antimony sulfochloride (SbSCl) [C2/m] / HSE06 / calculated direct band gap: 2.46 eV
Na₂H₂O [R3m] / r2SCAN / density: 1.46 g/cm³ / decomposition energy (negative if stable): 69 meV per atom
I-copper tungsten selenide / rev-vdW-DF2 / ΔE_f: -0.28 eV atom⁻¹
C14 Laves phase BaNa₂ / r2SCAN / net magnetization: 0.00 Bohr magnetons per atom
Rh₂YB₂C [I4/mmm] / isotropic Eliashberg theory in PBEsol / T_c (isotropic Migdal–Eliashberg): 0.2 K
SrS₄O₁₃ [P1] / r2SCAN, of the electrons alone, at long wavelengths / n_max − n_min: 0.093 / index of refraction: 1.535
GdCo4B4 [P42/nmc] / r2SCAN / maximum on-site magnetic moment: 6.96 μ_B / spontaneous magnetization: 1.28 T / magnitude of the spin polarisation of the Fermi-level density of states: 62 % / energy gain of the FM state over the most stable alternative spin configuration: 6 meV per magnetic atom
alpha-palladous chloride [Pnnm] / perturbation theory (r2SCAN) / high-frequency dielectric constant ε_∞ used in the AMSET calculation: 5.1
copper tin telluride (Cu₂SnTe₃) [Imm2] / r2SCAN+rVV10 / density: 6.16 g/cm³ / decomposition energy (negative if stable): 18 meV per atom / atomization energy per atom: 3.36 eV atom⁻¹ / DOS at E_F: 0.07 per eV per atom; vs observed: Cu2SnTe3 (cubic, F-43m): density 6.29 g/cm³ (X-ray density from lattice parameters)
Mg₃AsCl₃ [Pm3̄m], start: r²SCAN / GW (G0W0 from r2SCAN) / calculated energy band gap: 4.26 eV
sodium vanadium trioxide (NaVO₃) [R3̄] / PBEsol / atomic volume: 11.3 Å3/atom; vs observed: NaVO3 (Cc): volume 13.74 Å³/atom (diffraction)
lutetium tritelluride (LuTe₃) [Cmcm], wavelength: 633, thickness: 10 / r2SCAN / minimum plasma energy over polarizations: 0.72 eV / spectral reflectance at 633 nm: 65 % / −ε_1/ε_2 at 633 nm: 1.36 / CIE 1976 lightness (L*): 77 / CIELAB a*: 6 / b*: 29
SnCdP₂Se₆ [P2₁] / r2SCAN / ΔE_f: -0.32 eV atom⁻¹
HgBr [I4/mmm] / HSE06+D3 / calculated direct band gap: 3.49 eV / density: 7.86 g/cm³ / decomposition energy (negative if stable): -76 meV per atom; vs observed: density 7.51 g/cm³
intermetallic V₃Tc₂ [P4/mmm] / r2SCAN / net magnetization: 0.00 Bohr magnetons per atom
sodium strontium arsenide (Na₄SrAs₂) [R3̄m] / r2SCAN+rVV10 / ΔE_f: -0.73 eV atom⁻¹
yttrium scandium zirconium nitride (YSc₂ZrN₄) [R3m] / r2SCAN / density: 5.50 g/cm³ / decomposition energy (negative if stable): 38 meV per atom / atomization energy per atom: 6.69 eV atom⁻¹ / DOS at E_F: 0.15 per eV per atom
Li3Pd2Pt [P-6m2], wavelength: 633, thickness: 10 / r2SCAN / chroma C*: 2 / solar absorptance α_s (flat surface): 37 % / luminous transmittance T_lum at a film thickness of 10 nm: 50 % / spectral width of the hyperbolic region: 1.46 eV
Be₃Na₄P₃Br [P6̄m2] / r2SCAN+rVV10 / density: 2.10 g/cm³ / atomization energy per atom: 3.05 eV atom⁻¹
intermetallic La₆PbSn [Fm3̄m] / r2SCAN / density: 7.39 g/cm³ / decomposition energy (negative if stable): 7 meV per atom / atomization energy per atom: 4.23 eV atom⁻¹ / DOS at E_F: 1.27 per eV per atom
strontium beryllium oxide (SrBe₃O₄) [P6̄2c] / r2SCAN+rVV10 / low-frequency dielectric constant: 8.2
BaH₂SiP₄O₁₄ [P1̄] / at 0 K, the Pockels tensor / maximum clamped Pockels coefficient r^S: 0.00 pm/V / maximum ratio of clamped n³r to the dielectric constant in the field direction: 0.00 pm/V / clamped n³r along the optimal direction: 0.0 pm/V
B2 TlY / r2SCAN / net magnetization: 0.00 Bohr magnetons per atom
Zr₂NCl₂ [R3̄m] / r2SCAN, from the Fermi surface / average plasma frequency ω_p: 4.31 eV